r2SCAN+U and HSE06 run on FeNbO8Sr4 (Cmmm) finished: position of the strongest infrared absorption band = 322 1/cm, intensity of the strongest IR band = 3159 km/mol, sum of IR intensities = 15222 km/mol, max. polar LO freq. = 756 1/cm
r2SCAN run on Y2O2(SO4) (C2/c), at 300 K finished: phonon frequency below which 50% of the heat is carried for a grain size of 100 nm = 104 1/cm, phonon frequency below which 90% of the heat is carried for a grain size of 100 nm = 424 1/cm
r2SCAN+U run on BaFe2O8P2 (P1) finished: root-mean-square displacement of Ba along one axis at 298 K = 0.099 Å, root-mean-square displacement of Fe along one axis at 298 K = 0.083 Å, root-mean-square displacement of P along one axis at 298 K = 0.071 Å, root-mean-square displacement of O along one axis at 298 K = 0.092 Å
r2SCAN run on TmAl3(BO3)4 (R32), at 300 K finished: median mean free path of heat-carrying phonons = 18 nm, median phonon group velocity (heat-carrying modes) = 3.2 km s⁻¹, median phonon lifetime (heat-carrying modes) = 5.5 ps
r2SCAN+SOC run on AlF3 (Im-3), conduction electrons finished: thermopower at 300 K for a doping level of 1e+18 cm⁻³ = -418 μV K⁻¹, thermopower at 300 K for a doping level of 1e+19 cm⁻³ = -226 μV K⁻¹, thermopower at 300 K for a doping level of 1e+20 cm⁻³ = -75 μV K⁻¹
r2SCAN run on orthorhombic F3Y (Pnma) finished: slope of Eg(T) at T = 300 K = -2.22 meV/K, zero-point renormalization of the band gap = -1162 meV, ΔEg at 300 K relative to the static-lattice gap = -1565 meV, band gap shift ΔEg at 300 K relative to 0 K = -403 meV, average high-frequency dielectric constant ε∞ = 2.60; vs experimental value: electronic permittivity = 2.397 (along b, 295 K, polarized infrared reflectance)
r2SCAN+SOC run on PbTiO4 (I41md), holes finished: thermopower at 300 K for a doping level of 1e+18 cm⁻³ = 576 μV K⁻¹, thermopower at 300 K for a doping level of 1e+19 cm⁻³ = 378 μV K⁻¹, thermopower at 300 K for a doping level of 1e+20 cm⁻³ = 190 μV K⁻¹, thermopower at 300 K for a doping level of 1e+21 cm⁻³ = 59 μV K⁻¹
r2SCAN run on γ-CuTi finished: root-mean-square displacement of Ti along one axis at 0 K = 0.041 Å, root-mean-square displacement of Cu along one axis at 0 K = 0.044 Å
HSE06+SOC run on Lu3O7Ta (P-1), hole-type charge carriers finished: thermopower at 600 K for a doping level of 1e+18 cm⁻³ = 744 μV K⁻¹, thermopower at 600 K for a doping level of 1e+19 cm⁻³ = 546 μV K⁻¹, thermopower at 600 K for a doping level of 1e+20 cm⁻³ = 349 μV K⁻¹, thermopower at 600 K for a doping level of 1e+21 cm⁻³ = 162 μV K⁻¹
r2SCAN+rVV10 run on cotunnite-type BaBrCl finished: root-mean-square displacement of Ba along one axis at 298 K = 0.151 Å, root-mean-square displacement of Br along one axis at 298 K = 0.151 Å, root-mean-square displacement of Cl along one axis at 298 K = 0.168 Å
r2SCAN run on MnNa2S4Ti (P2/m), T = 300 K finished: third-order anharmonic force in classically sampled thermal configurations as a percent of the harmonic force = 21, percentage contribution of four-phonon processes to the scattering of heat-carrying phonons = 14, percentage contribution of tunneling to thermal conductivity = 21
r2SCAN run on tetragonal Si3Ta5 finished: root-mean-square displacement of Ta along one axis at 298 K = 0.054 Å, root-mean-square displacement of Si along one axis at 298 K = 0.066 Å